Calculated properties

* B2 AgSc [Pm-3m, no. 221]: PW91 electronic density of states near the Fermi level (within about 0.2 eV) 0.847 states/eV per atom, mean carrier speed at the Fermi energy 4.367 10⁵ m/s
* TlGaPAs [Pmm2]: DFT (PBE) (remark: doubtful) shear modulus (VRH average) 30.14 GPa, Hill-averaged Young's modulus 75.99 GPa, Poisson's ratio νH in the Hill approximation 0.261, aggregate compressional wave velocity VP 3.916 km/s, shear sound speed (polycrystalline) 2.228 km/s, elastic Debye temperature θD 249.0 K
* ordered Mg0.5Zn0.5Te [P3m1, no. 156]: DFT (PBE) reciprocal of the direction-averaged inverse hole effective mass 0.283 m0
* HgPbSeTe [P6_3mc, no. 186]: PET-OMAD-S+D3(BJ) (machine-learned potential) shear modulus (VRH average) 7.69 GPa, Hill-averaged Young's modulus 20.93 GPa, c11 41.18 GPa, c12 20.40 GPa, c13 13.38 GPa, c33 49.29 GPa
* Li5O8Ta4 [F-43m, no. 216]: SevenNet-l3i5 (machine-learned potential) (remark: without LO-TO splitting) ω_max(Γ) 704 cm⁻¹
* FeH2Hf [Cmmm, no. 65]: MACE-MPA-0 (machine-learned potential) K0 191 GPa
* B20 NiSi [P2_13, no. 198]: LAK (remark: doubtful: it includes the strain energy of another functional's geometry) relative energy vs. the Pnma polymorph 67.72 meV atom⁻¹
* Co6MoNb [P-6m2, no. 187], -0.75% uniaxial strain along [0001]: DFT (PBE) unit-cell edge length a 5.142 Å, lattice constant c 4.085 Å, density ρ 9.631 g cm⁻³, mean nearest-neighbor separation 2.489 Å, shortest Co–neighbor distance in the first coordination shell 2.438 Å, d_max from Co to its first coordination shell 2.703 Å
* I6K3Mo [Fm-3m, no. 225]: LAK reciprocal of the direction-averaged inverse hole effective mass 2.213 m0, largest local magnetic moment (spin contribution) 2.536 Bohr magnetons
* PbSiCSn [P3m1]: rev-vdW-DF2 ΔHf 0.46 eV/atom
* CrCsS2 [R-3m, no. 166]: r2SCAN meta-GGA average volume per atom 23.1 Å^3/atom
* BiK2O6Ta [Fm-3m, no. 225]: HSE06 hybrid DFT computed smallest direct gap 2.173 eV
* ZrTiCo2P2 [P-4m2]: DFT (PBEsol) K0 190 GPa
* Al3O8ScZn2 [Cm, no. 8]: MACE-MPA-0+D3(BJ) (machine-learned potential) K0 190 GPa
* MoNaS3 [Pm-3m, no. 221], at 6 GPa: DFT-LDA lowest Γ-point phonon frequency excluding acoustic modes (imaginary reported as negative) -30.36 cm⁻¹
* Nb2S5 [I4/mmm, no. 139]: DFT (PBEsol) density ρ 2.440 g cm⁻³, mean nearest-neighbor separation 2.313 Å, unit-cell edge length a 6.428 Å, lattice constant c 11.40 Å, average distance from the S site to its 2 nearest neighbors 2.330 Å
* BiNaOTe [P4/nmm, no. 129]: DFT (PBEsol) density ρ 7.074 g cm⁻³, mean nearest-neighbor separation 2.682 Å, unit-cell edge length a 4.168 Å, lattice constant c 10.15 Å, average distance from the Na site to its 8 nearest neighbors 2.984 Å
* BaO5Ti2 [C2, no. 5], -1.2% biaxial strain in the (100) plane: PET-OMat-S+D3(BJ) (machine-learned potential) E_strain 2.624 meV atom⁻¹, ⟨σ∥⟩ (tension positive) -2.799 GPa
* ordered ReS0.5Se1.5, isolated sheet: DFT (PBEsol) computed electronic band gap 0.00 eV
* ordered Sn0.5Si0.25Ge0.25O2 [Pmmm, no. 47], +2% biaxial strain in the (001) plane, other dimensions held: DFT (PBEsol) E_strain 14.71 meV atom⁻¹, ⟨σ∥⟩ (tension positive) 11.18 GPa
* As3CsHgO6 [R3, no. 146]: DFT (PBEsol) computed smallest direct gap 1.813 eV
* ZB InP: DFT (PBE) shear modulus (VRH average) 30.98 GPa, Hill-averaged Young's modulus 79.15 GPa, c11 86.47 GPa, c12 45.62 GPa, c44 40.96 GPa; vs measured: shear modulus 34.3 GPa (isotropic average of measured elastic constants), Young's modulus 92 GPa (zincblende, single crystal, 300 K, any direction within (111) plane, derived from measured elastic constants, ultrasound velocity), C11 102.2 GPa (zinc blende, 300 K), C12 57.6 GPa (single crystal, 298 K), C44 46 GPa (single crystal, 298 K)
* MoTe2, isolated sheet, +1% biaxial strain in its plane: rev-vdW-DF2 E_vac − E_VBM 5.14 eV
* Si2CGe [Pmn21], -2.25% biaxial strain in the (001) plane, other dimensions held: PET-OMAD-S (machine-learned potential) E_strain 13.86 meV atom⁻¹, ⟨σ∥⟩ (tension positive) -7.057 GPa